{"compound": "B1 AgCl", "method": "B3LYP", "elastic constant C33 [GPa]": 45.1, "elastic constant C44 [GPa]": 9.1, "elastic constant C66 [GPa]": 9.1, "experimental value": "C44 6.25 GPa (NaCl structure, single crystal, 298 K)"}
{"compound": "cotunnite (PbCl2)", "space_group": "Pnma", "method": "r²SCANh", "lattice constant a [Å]": 7.669, "lattice constant b [Å]": 4.551, "lattice constant c [Å]": 9.179, "experimental value": "a = 7.608, b = 4.525, c = 9.03 Å (on the paper's own axes)"}
{"compound": "CrSi", "space_group": "P213", "method": "PBE+D3", "spin moment of Cr [μB]": 0.00}
{"compound": "spodumene (LiAlSi2O6)", "method": "DFT-LDA", "volume [Å³/atom]": 9.5, "experimental value": "volume 9.73 Å³/atom (293 K, diffraction)"}
{"compound": "alpha-TeO2", "space_group": "P41212", "method": "rev-vdW-DF2", "energy of formation [eV/atom]": -1.11, "experimental value": "formation enthalpy -77.69 kcal/mol (298 K)"}
{"compound": "α-V2O5", "space_group": "Pmmn", "method": "BLYP", "remark": "it relaxed far from the starting structure", "energy of formation [eV/atom]": -2.44, "experimental value": "formation enthalpy -1551 kJ/mol (powder, 298 K, standard enthalpy quoted from the CRC Handbook)"}
{"compound": "GdC2", "space_group": "I4/mmm", "method": "HSE06+D3", "energy of formation [eV/atom]": -0.22, "experimental value": "formation enthalpy -25 kcal/mol (298 K)"}
{"compound": "rhombohedral LaAlO3", "space_group": "R-3c", "method": "PBE+D3", "energy of formation [eV/atom]": -3.39, "experimental value": "formation enthalpy -3588 kJ/mol for La2Al2O6 (298 K)"}
{"compound": "lacunar spinel GaV4S8", "space_group": "F-43m", "method": "PBE+D3", "energy of formation [eV/atom]": -0.98}
{"compound": "Cs3Bi2I6Cl3", "space_group": "P-3m1", "system": "on the r2SCAN+rVV10 structure", "method": "HSE06 with spin-orbit coupling", "calculated least direct gap [eV]": 2.00, "experimental value": "band gap 2.07 eV"}
{"compound": "Ta", "space_group": "Im-3m", "method": "rev-vdW-DF2", "longitudinal speed of sound [km/s]": 4.15, "transverse speed of sound [km/s]": 1.97, "Debye temperature [K]": 251, "experimental value": "longitudinal speed of sound 4240 m/s, or 4.24 km/s (bcc (A2)), transverse speed of sound 2036 m/s (293 K), Debye temperature 230 K (bcc, calorimetric)"}
{"compound": "B2 YRh", "space_group": "Pm-3m", "method": "rev-vdW-DF2", "energy of formation [eV/atom]": -0.86, "experimental value": "formation enthalpy -152.2 kJ/mol (powder, direct synthesis calorimetry at 1473 K)"}
{"compound": "D024 TiPd3", "method": "DFT (PBEsol)", "lattice constant c [Å]": 8.933, "experimental value": "a = 5.489, c = 8.964 Å"}
{"compound": "Ni3S4", "space_group": "Fd-3m", "method": "rVV10", "energy of formation [eV/atom]": -0.42, "experimental value": "formation enthalpy -301.2 kJ/mol (298 K)"}
{"compound": "LuNi2B2C", "space_group": "I4/mmm", "method": "HSE06+D3", "volume [Å³/atom]": 10.1}
{"compound": "KBiSe2", "space_group": "R-3m", "method": "optB88-vdW", "energy of formation [eV/atom]": -0.86}